Calculated properties

We ran HSE06 on Pb₅Se₄Te [R-3m, No. 166] (+1% (0001) biaxial strain) and found that its strain perpendicular to the (0001) plane is -1.010 %. When In₃AlV₂Hf [Fmm2, No. 42] is calculated with LAK (remark: doubtful: it includes the strain energy of another functional's geometry), the enthalpy of formation is 0.04 eV atom⁻¹. We ran HSE06 on AlZn₃Sr [I4mm, No. 107] and found that its volume per atom is 21.2 Å³/atom. When MoSi2C3 [I-4m2] is calculated with MS-B86bl, the calculated bandgap is 0.00 eV. We ran HSE06 on Al₂GaN₃ [P-3m1, No. 164] (uniaxially strained by +1% along [11-20]) and found that its calculated bandgap is 4.13 eV. In experiments on Al2GaN3 (alloy, P63mc), the band gap is 4.87 eV (film, optical transmittance and reflectance). We ran SCAN+rVV10 on TiIn₂ZnO₆ [R3, No. 146] (uniaxially strained by -3% along [0001]) and found that its strain energy is 5.963 meV atom⁻¹ and its σ_uniaxial (tensile > 0) is -5.105 GPa. When cadmium(II) selenide [P4₂/mnm, No. 136] is calculated with Stillinger-Weber (force field), the volume per atom is 30.1 Å³/atom. When CdSe (P63mc) is measured, the volume is 28.05 Å³/atom (diffraction). We ran PBEsol on WLaN₂ [P4/mmm, No. 123] and found that its volume per atom is 14.0 Å³/atom.